Task: estimate the r²SCAN+D3(BJ)-ATM+SOC result for cubic Rh7Au [Fm-3m].
Answer: density of electronic states g(E) within roughly 0.2 eV on either side of the Fermi level 1.464 states/eV per atom

Task: estimate the PBE0 result for cubic ordered SrTe0.75S0.25 [Pm-3m].
Answer: calculated min. direct gap 3.453 eV

Q: What does r²SCAN+D3(BJ) give for orthorhombic LiGaSe2 [Ibam]?
A: The formation energy is -0.97 eV per atom.

Q: What does HSE06 give for a 2D sheet of ordered PbSe0.5Te0.5?
A: The calculated min. direct gap is 1.409 eV.

Q: What does SevenNet-l3i5 (machine-learned potential) give for NbNi3 [P63/mmc]?
A: The mean atomic volume is 12.4 Å³ per atom.
When NbNi3 (Pmmn) is measured, the volume is 12.32 Å³/atom (diffraction).

Q: What does OFR2 give for rhombohedral TaSe2 [R-3m]?
A: The density of electronic states g(E) within roughly 0.2 eV on either side of the Fermi level is 0.560 states/eV per atom and the average vF is 4.769 10⁵ m/s.

Task: estimate the r2SCAN result for tetragonal SrZrN2 [I-42d] (4.5 GPa).
Answer: calculated min. direct gap 3.079 eV

Task: estimate the HSE06 result for rhombohedral ordered Cd0.5Zn0.5S0.25Te0.75 [R3m] (constrained to the Mg2Zn2STe3 lattice).
Answer: calculated bandgap 0.98 eV